We ran GGA-PBE on Co3Ag (Pmmm) (at the lattice parameters of FeCo3) and found that its density of states N(E) averaged over approximately EF ± 0.2 eV is 0.941 states/eV per atom, its mean Fermi velocity ⟨vF⟩ is 3.163 10⁵ m/s, its spin polarization around the Fermi energy is -69.66 % and its largest local magnetic moment (spin contribution) is 1.596 μB.
When CdZn3O4 (P1) (P1 order with 42% unlike pairs) is calculated with GGA-PBE (remark: doubtful: it includes the strain energy of another functional's geometry), the relative energy vs. Cm ordering is -0.057 meV/atom.
When ordered Ga1.5Al0.5O3 (R3) ([1-100] axis strained by +2.4%, remaining dimensions unchanged) is calculated with optB88-vdW, the theoretical minimum direct band gap is 3.214 eV. When Ga1.5Al0.5O3 (alloy, monoclinic beta, C2/m) is measured, the band gap is 5.15 eV (film, XPS energy loss onset).
We ran MACE-MPA-0 (machine-learned potential) on WSiC2 (P3m1) and found that its volume is 11.4 Å3/atom.
We ran GGA-PBE on cubic perovskite BZO (biaxially strained by +2.4% in the (110) plane, cell otherwise fixed) and found that its E_strain is 17.44 meV/atom and its average in-plane normal stress (+ tensile, − compressive) is 7.621 GPa.
When MoAg (Cmmm) is calculated with LDA, the volume is 15.5 Å3/atom.
When Ni2Pt (P-3m1) is calculated with EAM (force field), the volume is 12.0 Å3/atom.
When PbCu2NP (P4/mmm) (at 6 GPa) is calculated with WC, the density of states N(E) averaged over approximately EF ± 0.2 eV is 0.523 states/eV per atom.
When tetragonal lead titanium oxide (P4mm) (biaxially strained by -3.6% in the (110) plane, cell otherwise fixed) is calculated with HSE06, the theoretical minimum direct band gap is 3.761 eV.
When SnCuAg2 (Pmn21) is calculated with TPSS, the density of states N(E) averaged over approximately EF ± 0.2 eV is 0.252 states/eV per atom.
We ran LAK on RuRe (R-3m) and found that its density of states N(E) averaged over approximately EF ± 0.2 eV is 0.925 states/eV per atom.
We ran GGA-PBE on Ga3TiN4 (Pm-3m) and found that its density of states N(E) averaged over approximately EF ± 0.2 eV is 0.284 states/eV per atom.
We ran LDA on ordered HgSe0.5S0.5 (P-4m2) (-1.2% (100) biaxial strain) and found that its wavenumber of the lowest-lying optical phonon at the Brillouin zone centre (negative if imaginary) is 18.21 1/cm.
We ran GGA-PBE on Ge2Sb2Se2Te3 (Cm) (+3% (001) biaxial strain) and found that its E_strain is 11.76 meV/atom and its average in-plane normal stress (+ tensile, − compressive) is 1.902 GPa.
We ran rev-vdW-DF2 on Mo2TiWSe8 (Pmm2) and found that its crystal density is 7.045 g/cm3, its average nearest-neighbor distance ⟨dNN⟩ is 2.541 angstrom, its cell length a is 3.331 angstrom, its unit cell dimension b is 12.87 angstrom, its unit-cell parameter c is 5.804 angstrom and its Se-site bond length averaged over the 3 nearest neighbours is 2.548 angstrom.
We ran MACE-MPA-0 (machine-learned potential) on tetragonal tungstic oxide (P4/ncc) (+3.6% (001) biaxial strain) (remark: doubtful) and found that its E_strain is 44.15 meV/atom and its average in-plane normal stress (+ tensile, − compressive) is 14.70 GPa.
We ran MACE-MPA-0 (machine-learned potential) on TiVWGe6 (P2) (+2.4% uniaxial strain along [010], other dimensions held) and found that its E_strain is 8.885 meV/atom and its uniaxial stress σ (positive in tension) is 7.447 GPa.
When double perovskite BiYBa2O6 is calculated with GGA-PBE, the volume is 16.3 Å3/atom. In the lab, BiYBa2O6 (Fm-3m) shows a volume of 15.73 Å³/atom (diffraction).
We ran GGA-PBEsol on ordered Sn0.2Si0.8C (P3m1) (uniaxial [1-100] strain of +2%) and found that its electron effective mass m* is 0.41 mₑ.
When TiMoTe4 (P21/m) (+3% biaxial strain in the (001) plane) is calculated with PBE+D3(BJ), the maximum first-shell bond length around tellurium is 2.861 angstrom and the strain perpendicular to the (001) plane is -2.293 %.
We ran EAM (force field) on WMo (Cmme) (+2% biaxial strain in the (100) plane) and found that its E_strain is 20.49 meV/atom and its average in-plane normal stress (+ tensile, − compressive) is 10.15 GPa.
We ran LDA on Al2NiCo (P4/mmm) (+2.4% (100) biaxial strain) and found that its density of states N(E) averaged over approximately EF ± 0.2 eV is 0.546 states/eV per atom, its mean Fermi velocity ⟨vF⟩ is 4.017 10⁵ m/s, its E_strain is 9.413 meV/atom and its average in-plane normal stress (+ tensile, − compressive) is 6.016 GPa.
When β-NaS (P63/mmc) is calculated with GGA-PBEsol, the wavenumber of the lowest-lying optical phonon at the Brillouin zone centre (negative if imaginary) is 64.02 1/cm.
When SiGeO4 (P21) (+3% biaxial strain in the (001) plane) is calculated with CHGNet 0.3.0 (machine-learned potential), the volume is 16.7 Å3/atom.
We ran GGA-PBEsol on rutile manganese difluoride and found that its volume is 12.9 Å3/atom. Experimentally, it has a volume of 13.11 Å³/atom (diffraction).
We ran LDA on NaLi2As (Fm-3m) and found that its bulk modulus K is 40 GPa.
We ran WC on CaCu2O2 (I41/amd) (at 20 GPa) and found that its theoretical minimum direct band gap is 0.907 eV.
When Ag2PbP2O7 (P-1) is calculated with SevenNet-l3i5 (machine-learned potential), the volume is 14.9 Å3/atom. Measurements on Ag2PbP2O7 (P-1) find a volume of 14.17 Å³/atom (diffraction).
We ran GGA-PBEsol on VBiTe4 (P-6m2) and found that its density of states N(E) averaged over approximately EF ± 0.2 eV is 0.623 states/eV per atom, its spin polarization around the Fermi energy is -23.90 % and its largest local magnetic moment (spin contribution) is 0.732 μB.
We ran PET-OMat-S (machine-learned potential) on AlVHf3Si3 (Pm) (uniaxial [010] strain of +2.4%) and found that its volume is 16.8 Å3/atom.
When a sheet of In3GaTe4 is calculated with HSE06@PBE, the VBM depth below vacuum is 5.72 eV.
We ran GGA-PBE on MnPd (C2/m) (at 3 GPa) and found that its density of states N(E) averaged over approximately EF ± 0.4 eV is 0.733 states/eV per atom and its largest local magnetic moment (spin contribution) is 3.506 μB. When MnPd (CuAuI type, P4/mmm) at ambient pressure is measured, the ordered moment is 4.4 μB (for Mn, 298 K, neutron diffraction).